* VTaO4 (space group I-4m2): CHGNet 0.3.0 (machine-learned potential) atomic volume 12.7 A^3/atom
* orthorhombic NaTaO3 (space group Amm2): r²SCAN atomic volume 12.3 A^3/atom [experimental value: NaTaO3 (Pnma): volume 12.54 Å³/atom (diffraction)]
* trigonal ordered In0.75Ga0.25Te0.5Se0.25S0.25 (space group P3m1), 3/3 superlattice: MACE-MPA-0+D3(BJ) (machine-learned potential) atomic volume 30.4 A^3/atom
* orthorhombic ordered Ta0.5Nb0.5N (space group Imm2), 3/3 superlattice: MACE-MPA-0 (machine-learned potential) atomic volume 10.9 A^3/atom
* tetragonal ordered InP0.5As0.5 (space group P-4m2): PBEsol atomic volume 26.8 A^3/atom
* tetragonal ordered W0.25Mo0.75 (space group P4/mmm): PBE atomic volume 15.8 A^3/atom
* tetragonal CrFe (space group P4/mmm), 3/3 superlattice: SevenNet-0 (machine-learned potential) atomic volume 11.7 A^3/atom
* YTlOSe (space group Pmm2): MACE-MPA-0 (machine-learned potential) atomic volume 30.0 A^3/atom
* fcc Ag: PET-OMAD-S (machine-learned potential) atomic volume 16.6 A^3/atom [experimental value: volume 16.87 Å³/atom (diffraction)]
* hexagonal ordered Zr0.5Ti0.5ClF (space group P-6m2), 1/1 superlattice: LDA atomic volume 19.9 A^3/atom
* monoclinic ordered ZrSnS2Se0.5Te1.5 (space group Cm), 1/1 superlattice: SevenNet-0 (machine-learned potential) atomic volume 28.3 A^3/atom
* fcc Ni: PBE atomic volume 10.9 A^3/atom [experimental value: volume 10.94 Å³/atom (diffraction)]
* monoclinic ZrCl4 (space group P2/c): vdW-DF-cx atomic volume 27.2 A^3/atom [experimental value: volume 27.82 Å³/atom (diffraction)]
* tetragonal ordered CsSnI0.5Br2Cl0.5 (space group P4/mmm), 2/2 superlattice: r²SCAN atomic volume 40.6 A^3/atom
* TiWCo4Al2 (space group P4/mmm), 2 + 2 superlattice: PET-OMat-S (machine-learned potential) atomic volume 12.7 A^3/atom
* α-ThSi2-type LaSi2 (space group I41/amd): r²SCAN atomic volume 21.8 A^3/atom
* NbWSeSTe2 (space group P3m1), 1 + 1 superlattice: PBE+D3(BJ) atomic volume 21.9 A^3/atom
* trigonal ordered Hg0.5Zn0.5Se0.5Te0.5 (space group P3m1): PET-OMat-S+D3(BJ) (machine-learned potential) atomic volume 28.8 A^3/atom
* monoclinic ordered Mo0.5W0.5SSe0.75Te0.25 (space group Pm), 1/1 superlattice: rev-vdW-DF2 atomic volume 19.8 A^3/atom
* LaAg2 (space group P6/mmm): PBEsol atomic volume 23.3 A^3/atom
* α-Zr: EAM (force field) atomic volume 23.2 A^3/atom [experimental value: volume 23.28 Å³/atom (diffraction)]
* orthorhombic ordered Ta0.5Nb1.5CN (space group Pmm2), 1/1 superlattice: PBE atomic volume 11.0 A^3/atom
* monoclinic SiGeN2O (space group Cm), 2/2 superlattice: LDA atomic volume 12.6 A^3/atom
* CuNiInSb (space group Pm), 1 + 1 superlattice: SevenNet-0 (machine-learned potential) atomic volume 17.6 A^3/atom
* tetragonal AgCuNiIn (space group P4/mmm), 1/1 superlattice: MACE-MPA-0 (machine-learned potential) atomic volume 15.3 A^3/atom
* tetragonal ordered Ge0.5Si0.5O2 (space group I41md): PBEsol atomic volume 8.6 A^3/atom
* Pb3CdSe4 (space group C2/m): r²SCAN atomic volume 27.8 A^3/atom
* tetragonal Mo2Co3Pt3 (space group P-4m2): PBE atomic volume 13.7 A^3/atom
* Fe2MnCoPd2Ni2 (space group Pmmm), 1 + 1 superlattice: MACE-MPA-0 (machine-learned potential) atomic volume 12.8 A^3/atom
* hexagonal Ti4GaSn (space group P-6m2), 1/1 superlattice: PBEsol atomic volume 16.7 A^3/atom
* MgVAsP (space group P-6m2), 2 + 2 superlattice: PBE atomic volume 17.1 A^3/atom
* tetragonal PbSnTeSe (space group P4/mmm): PET-OMat-S (machine-learned potential) atomic volume 31.6 A^3/atom